DFT results

Q: What does DFT (r2SCAN) give for HfO2 in Pnma, orthorhombic (remark: doubtful: two programs disagree under PBEsol)?
A: The formation enthalpy is -3.77 eV/atom.
In the lab, HfO2 (monoclinic, P21/c) shows a formation enthalpy of -1144.7 kJ/mol (298 K).

Q: What does DFT (PBEsol) give for Y2PdGe in Amm2, orthorhombic?
A: The compression modulus is 88 GPa.

Task: estimate the DFT (PBEsol) result for Mo2RhCu in Pmmm.
Answer: lowest zone-centre optic mode frequency (negative when imaginary) 120.0 cm⁻¹, λe-ph 0.550 and electron mean free path at 300 K 6.855 nm

Task: estimate the DFT (r2SCAN) result for NaBrCl2 in R-3m (remark: doubtful: it relaxed to a cell whose proportions differ from the given one's by over 8%).
Answer: calculated VBM–CBM gap 2.22 eV

Task: estimate the DFT (r2SCAN) result for InAl3Sb4 in I-42m (+2% biaxial strain in the (100) plane, other dimensions held) (remark: doubtful).
Answer: ε(0) 13.3

Q: What does DFT-LDA give for Ta3Tl in P4/mmm, tetragonal?
A: The cell volume per atom is 18.3 Å³ per atom.

Task: estimate the DFT (r2SCAN) result for ErPdSn in P-62m.
Answer: mean density of states in a window of roughly ±0.2 eV centred on EF 1.241 states/eV per atom, spin polarisation in the vicinity of the Fermi level -71.29 % and largest on-site spin moment 2.826 μB
As measured, ErPdSn (Pnma) has an ordered moment of 9 μB (for Er, at 1.5 K).

Task: estimate the DFT (PBEsol) result for RuPt7 in Fm-3m, cubic.
Answer: compression modulus 295 GPa

Task: estimate the r2SCAN+rVV10 result for Sn2Ge2Se3Te in Pm (+4.5% uniaxial strain along [010]).
Answer: energy difference ΔE with respect to the unstrained lattice 7.802 meV atom⁻¹ and uniaxial stress (tension positive) 2.039 GPa

Q: What does WC give for D022 VPt3 (-0.75% uniaxial strain along [110])?
A: The net magnetization is 0.13 μ_B/atom.
As measured, unstrained VPt3 (I4/mmm) has a saturation moment per atom of 0.025 μB (4.2 K, high-field magnetization to 150 kOe).

Q: What does BEEF-vdW give for SnPbZn2SeTe3 in Pm?
A: The cell volume per atom is 33.0 Å³ per atom.

Task: estimate the hybrid DFT (HSE06) result for Cu2GaAl2 in P-3m1.
Answer: compression modulus 98 GPa

Task: estimate the HSE06+D3(BJ) result for LiCuHfBr6 in R3, rhombohedral (+1.5% shear strain between [1-100] and [0001]).
Answer: calculated lowest direct band-gap energy E_dir 3.558 eV, energy difference ΔE with respect to the unstrained lattice 0.119 meV atom⁻¹ and shearing stress (τ) 0.098 GPa

Q: What does PET-OMat-S (machine-learned potential) give for Mo3Pb in Pm-3n?
A: The compression modulus is 189 GPa.

Task: estimate the DFT (r2SCAN) result for InAl7As5Bi3 in R3m (on the lattice of InAl7As5Sb3).
Answer: lowest zone-centre optic mode frequency (negative when imaginary) 22.90 cm⁻¹

Task: estimate the PET-OMat-S (machine-learned potential) result for Hf3TiC2Si2 in P3m1, trigonal.
Answer: cell volume per atom 15.0 Å³ per atom